First-principles data

* monoclinic AlB₃C₃ [C2/m, #12]: diffusion Monte Carlo on cohesion (with LDA's fixed nodes, against r2SCAN) correction by diffusion Monte Carlo to the cohesive energy -0.04 eV per atom
* trigonal Sc₂B [P-3m1, #164]: r²SCAN volume 21.5 Å³ per atom
* EuNb2V2 [P21/c]: r²SCAN formation energy 0.06 eV per atom
* monoclinic LiCa₆Ni₃O₁₂ [C2, #5]: r²SCAN shear modulus 45 GPa, Young's modulus 121 GPa
* trigonal Sb₄Si₂Te₃ [P-3m1, #164]: r2SCAN+D4 net magnetic moment 0.00 μB per atom
* monoclinic CaTi₂Te₅ [P2₁/m, #11]: r²SCAN volume 29.4 Å³ per atom
* hexagonal Mg₁₉SbC₂ON₇S₂(10-10) [P6₃/mmc, #194]: r²SCAN surface energy 1.05 J/m²
* monoclinic SrTiNb₂N₅ [P2₁/m, #11]: r2SCAN+rVV10 formation energy -1.44 eV per atom
* NbMnP [Pnma]: PBEsol volume 12.8 Å³ per atom
* FePd2Au [P4/mmm]: r²SCAN net magnetic moment 0.00 μB per atom
* BaTeO2(SO4) [P1]: r²SCAN net magnetic moment 0.00 μB per atom
* Sc6Ni8Ir8Si7 [Fm-3m]: r²SCAN formation energy -0.87 eV per atom
* rhombohedral Mg₁₁V₅O₁₆ [R-3m, #166]: r2SCAN+U net magnetic moment 0.00 μB per atom
* monoclinic SnGeS₃ [P2₁/m, #11]: r2SCAN+rVV10 calculated least direct gap 1.29 eV, calculated band gap with spin-orbit coupling 1.17 eV [experiment: SnGeS3 (P21/c): band gap 2.23 eV]
* triclinic RbSmGaH₇ [P-1, #2]: r²SCAN formation energy -0.38 eV per atom
* Rh2O3(II)-type Fe₂O₃: r2SCAN+U+rVV10 largest atomic moment 3.90 μB, magnetisation 0.00 T, lead of parallel spins over the best other order -220 meV per magnetic atom [experiment: Fe2O3 (α, corundum, R-3c): ordered moment 5 μB (for Fe); Fe2O3 (γ): saturation magnetisation 0.503 T]
* monoclinic Mn₄SiB₂ [C2/m, #12]: r²SCAN (remark: the magnetic order is undecided) largest atomic moment 2.89 μB, magnetisation 0.65 T, size of the spin polarisation at Fermi level 37 %
* monoclinic BiSc₂Se₅ [C2/m, #12]: r2SCAN+rVV10 formation energy -1.32 eV per atom
* wurtzite CdTe [P6₃mc, #186]: HSE06+D3 calculated band gap 1.72 eV [experiment: CdTe (P63mc): band gap 1.47 eV (film, UV-Vis absorption)]
* triclinic CaCoCrVSe₆ [P1, #1]: r²SCAN volume 21.4 Å³ per atom
* brannerite-type MgV₂O₆: HSE06 calculated band gap 4.16 eV
* hexagonal Rh₄SbTe₃ [P-6m2, #187]: r²SCAN density 9.62 g/cm³, energy above competing phases 40 meV/atom, cohesive energy 4.28 eV/atom, states at Fermi level 0.47 per eV per atom
* orthorhombic Ba₅Ir₂O₁₀ [C222₁, #20]: r²SCAN calculated band gap 0.29 eV
* tetragonal HgMn₃Te₄ [P-4m2, #115]: r2SCAN+rVV10 shear modulus 12 GPa, Young's modulus 33 GPa
* tetragonal Mn₃AlAs₃ [P4₂/mnm, #136]: r2SCAN+rVV10 formation energy -0.28 eV per atom
* orthorhombic LiSrP [Pnma, #62]: r²SCAN electronic permittivity by r2SCAN 7.07
* orthorhombic CoNi₄Cu [Pmmm, #47]: r²SCAN shear modulus 89 GPa, Young's modulus 234 GPa
* orthorhombic ScAl₂N₃ [Amm2, #38]: r²SCAN formation energy -1.77 eV per atom
* tetragonal LiLu(NO₃)₄ [I-4, #82]: HSE06 net magnetic moment 0.00 μB per atom
* monoclinic Ni₂GaAlS₅ [C2/m, #12]: r2SCAN+rVV10 formation energy -0.77 eV per atom
* monoclinic CuFeScO₄ [P2/m, #10]: r2SCAN+U largest atomic moment 3.79 μB, magnetisation 0.00 T, lead of parallel spins over the best other order -71 meV per magnetic atom
* triclinic YCoSbO₆ [P-1, #2]: r2SCAN+U+rVV10 calculated least direct gap 2.08 eV